tetragonal Zn2Ni2PtIrTi2 in P-4m2, no. 115 by SOGGA → near-Fermi-level density of states (DOS, window half-width ≈ 0.2 eV) 0.612 states/eV per atom
orthorhombic Rb2MnF4 (rubidium tetrafluoromanganate(II)) in Fmmm, no. 69 by HSE → maximum atom-resolved spin moment 4.620 μB
orthorhombic Zn4FeMn in Immm, no. 71 by MACE-MPA-0 (machine-learned potential) → bulk modulus 94 GPa
monoclinic GaVO4 (gallium vanadate) in C2/m, no. 12 by HSE → calculated electronic band gap 3.6 eV
orthorhombic AgYBaSe3 in Cmcm, no. 63, +1% biaxial strain in the (001) plane by GGA-PBEsol → V/N 26 A^3/atom; vs experimental value: unstrained AgYBaSe3 (Cmcm): volume = 26.36 Å³/atom (diffraction)
tetragonal AuCoBa2N in P4/mmm, no. 123 by r²SCAN → formation enthalpy -0.6 eV per atom
trigonal MnRu2 in P-3m1, no. 164 by LDA (remark: not the ground state; doubtful) → wavenumber of the lowest-lying optical phonon at the Brillouin zone centre (negative if imaginary) -186.6 cm^-1
BaRuO3 in P63mc by r²SCAN → cell length a 5.753 Å, c 5.075 Å, density ρ 6.538 g/cc, average distance from each atom to its closest neighbor 2.162 Å, minimum distance from O to its nearest neighbors 1.993 Å, distance from O to its farthest first-shell neighbor 2.007 Å